1. (01-11)-oriented ScW<sub>2</sub>Mo surface (P3m1): r²SCAN surface energy 2.66 J/m²
2. Co<sub>2</sub>Ni<sub>2</sub>N (Pmma): r²SCAN (remark: the magnetic order is undecided) net magnetization 0.00 μ_B/atom
3. (210)-oriented Mg<sub>3</sub>V<sub>2</sub>O<sub>8</sub> surface (P4<sub>3</sub>32): r²SCAN surface energy 1.18 J/m²
4. (001)-oriented CsIn<sub>9</sub>As<sub>8</sub>Te<sub>2</sub> surface (I-4m2): r²SCAN (remark: may be polar) surface energy 0.69 J/m²
5. La<sub>2</sub>AlN<sub>3</sub> (C2/c): r²SCANh E<sub>form</sub> -1.60 eV/atom
6. LiMgSbO<sub>4</sub> (I-4): a hybrid's calculation of manganese's light (HSE06 ΔSCF on r²SCAN+U's structure, scaled to measurement) Mn²⁺ emission energy 2.45 eV
7. Mg<sub>3</sub>GeS<sub>4</sub> (Cmmm): r²SCAN+rVV10 bulk modulus B 78 GPa
8. ordered BeSiAs<sub>1.5</sub>P<sub>0.5</sub> (C2): HSE06 with spin-orbit coupling where it matters, at 300 K HSE06 density-of-states hole mass m<sub>dh</sub> 0.54 m_e